DFT results

Q: What does DFT (LDA) give for CrFe<sub>3</sub>V<sub>4</sub> (C2, monoclinic)?
A: The density of states within about 0.4 eV of the Fermi level is 1.177 states/eV per atom.

Task: estimate the GW (G₀W₀@HSE06) result for ordered Ge<sub>0.75</sub>Si<sub>0.25</sub> (P3m1, trigonal) (-1% biaxial strain in the (0001) plane).
Answer: calculated band gap 0.9 eV

Q: What does hybrid DFT (HSE06) give for BaSrPt2Ge6 (Amm2)?
A: The bulk modulus is 87 GPa.

Task: estimate the PET-OMAD-S+D3(BJ) (machine-learned potential) result for ordered W<sub>0.25</sub>Mo<sub>0.75</sub>Se<sub>2</sub> (P-6m2, hexagonal) (+1.5% uniaxial strain along [11-20]).
Answer: lowest optical phonon at the zone centre (negative if imaginary) 21.35 cm⁻¹

Q: What does DFT (LDA) give for As<sub>2</sub>F<sub>2</sub>O<sub>6</sub>Zr (P-3m1, trigonal) (at 4 GPa)?
A: The volume is 12 Å³/atom.

Q: What does rVV10 give for BaBi<sub>2</sub>S<sub>4</sub> (R-3m, rhombohedral)?
A: The lowest optical phonon at the zone centre (negative if imaginary) is 27.02 cm⁻¹.

Q: What does rMS-RPBEl give for AuCaGeZn<sub>2</sub> (I4mm, tetragonal)?
A: The calculated band gap is 0.0 eV.

Task: estimate the sX-LDA result for Ag2HgGeTe2S2 (C2).
Answer: calculated band gap 0.5 eV

Q: What does DFT (r2SCAN) give for INbO<sub>6</sub>Tl<sub>2</sub> (R3m, rhombohedral)?
A: The static permittivity is 20.

Task: estimate the DFT-PBEsol result for rutile hafnium oxide.
Answer: bulk modulus 229 GPa
Experimentally, HfO2 (PbCl2 type, Pnma) has a bulk modulus of 340 GPa.

Q: What does PBEsol+DMFT give for CrCu<sub>3</sub> (Pm-3m, cubic) (remark: not the ground state)?
A: The largest lasting moment of a d shell in the paramagnet is 4.199 μB and the largest instantaneous moment of a d shell is 4.300 μB.

Q: What does MS-B86bl give for C<sub>3</sub>Pb<sub>2</sub>Si<sub>3</sub> (Pm, monoclinic)?
A: The energy of formation is 0.4 eV/atom.

Q: What does DFT-PBEsol give for CaCdMgSi<sub>2</sub> (I-4m2, tetragonal)?
A: The lowest optical phonon at the zone centre (negative if imaginary) is 87.38 cm⁻¹.

Task: estimate the HSE06+D3(BJ) result for Mg<sub>6</sub>S<sub>5</sub>Te (Cm, monoclinic) (remark: without LO-TO splitting).
Answer: top optical phonon 416 cm-1

Q: What does PET-OMat-S (machine-learned potential) give for ordered Sr<sub>0.5</sub>Ca<sub>0.5</sub>LaPd<sub>2</sub>As<sub>2</sub> (C2/m, monoclinic)?
A: The shear modulus (Hill average) is 26.52 GPa, the Young's modulus (Hill average) is 71.03 GPa, the highest zone-centre vibration of the computed cell is 213.7 cm⁻¹, the energy of mixing from SrLaPd2As2 and CaLaPd2As2 in the P-3m1 structure is 4.312 meV/atom, the Poisson's ratio (Hill average) is 0.339 and the longitudinal speed of sound in a polycrystal is 3.999 km/s.

Task: estimate the r2SCAN+D3(BJ) result for BaIPb (R-3m, rhombohedral) (+3% uniaxial strain along [11-20]).
Answer: energy relative to the unstrained cell 2.795 meV/atom and uniaxial stress, positive in tension 0.678 GPa

Task: estimate the rSCAN result for LaAuSb (P63mc).
Answer: density of states within about 0.2 eV of the Fermi level 0.467 states/eV per atom

Q: What does hybrid DFT (HSE06) give for hexagonal boron nitride (remark: doubtful: the step to a band edge, which was taken from another method's bands, may not hold here)?
A: The calculated smallest direct gap is 6.028 eV.
Experiment gives BN (hexagonal (layered), P63/mmc) a smallest direct gap of 6.42 eV (film, 300 K, photocurrent excitation spectroscopy).

Q: What does DFT-PBEsol give for AuBa<sub>2</sub>Zn (P3m1, trigonal)?
A: The elastic constant C33 is 28.39 GPa, the elastic constant C44 is 4.14 GPa, the Drude plasma energy (mean over directions) is 2.688 eV, the Drude plasma energy (in the basal plane) is 2.731 eV, the Drude plasma energy (along c) is 2.599 eV and the resistivity times mean free path, ρλ (mean over directions) is 20.57 10⁻¹⁶ Ω m².

Q: What does PET-OMAD-S+D3(BJ) (machine-learned potential) give for 3R-molybdenum diselenide (R3m, rhombohedral) (remark: without LO-TO splitting)?
A: The top optical phonon is 354 cm-1.
In the lab, MoSe2 (2H, P63/mmc) shows a highest zone-centre phonon of 353 cm⁻¹ (few layers, film, 2 layers, 300 K, confocal Raman).

Task: estimate the DFT-PBEsol result for ordered SnS<sub>0.25</sub>Se<sub>0.25</sub>Te<sub>0.5</sub> (R-3m, rhombohedral) (remark: without LO-TO splitting).
Answer: top optical phonon 190 cm-1

Task: estimate the DFT (r2SCAN) result for AgLi<sub>2</sub>PS<sub>4</sub> (I-42m, tetragonal).
Answer: volume 20 Å³/atom

Task: estimate the PET-MAD-S 1.6 (machine-learned potential) result for ordered Ba<sub>0.5</sub>Sr<sub>0.5</sub>Te (R3m, rhombohedral).
Answer: volume 41 Å³/atom

Task: estimate the PBEsol+DMFT result for half-Heusler CoNbSn.
Answer: largest lasting moment of a d shell in the paramagnet 0.041 μB and largest instantaneous moment of a d shell 1.750 μB

Q: What does DFT (LDA) give for GeS2 (P21/c) (remark: doubtful: it includes the strain energy of another functional's geometry)?
A: The energy of formation is -0.4 eV/atom.
When GeS2 (phase not stated) is measured, the formation enthalpy is -125.4 kJ/mol (298 K).

Task: estimate the rev-vdW-DF2 result for ordered In<sub>0.25</sub>Al<sub>0.75</sub>As<sub>0.25</sub>Sb<sub>0.75</sub> (R3m, rhombohedral).
Answer: calculated band gap 0.0 eV

Task: estimate the hybrid DFT (HSE06) result for ordered Ba<sub>0.5</sub>Sr<sub>0.5</sub>F (R-3m, rhombohedral) (-1.5% biaxial strain in the (0001) plane) (remark: without LO-TO splitting).
Answer: top optical phonon 274 cm-1

Task: estimate the hybrid DFT (HSE06) result for CsAcTe2 (R-3m).
Answer: calculated band gap 2.6 eV

Task: estimate the hybrid DFT (HSE06) result for Sc2AuZn (P4/mmm).
Answer: calculated band gap 0.0 eV

Task: estimate the PET-OMAD-S (machine-learned potential) result for CsNaS (R-3m, rhombohedral).
Answer: lowest optical phonon at the zone centre (negative if imaginary) 45.11 cm⁻¹

Task: estimate the DFT (r2SCAN) result for ClLuMoO<sub>4</sub> (P-1, triclinic) (-1% biaxial strain in the (001) plane).
Answer: lowest optical phonon at the zone centre (negative if imaginary) 62.68 cm⁻¹, mean electronic relative permittivity 3.636 and long-wavelength refractive index (mean over directions) 1.907

Task: estimate the DFT (r2SCAN) result for CsGaGeS<sub>3</sub>Se (P1, triclinic) (remark: doubtful).
Answer: hole mass (harmonic mean over directions) 1.369 m_e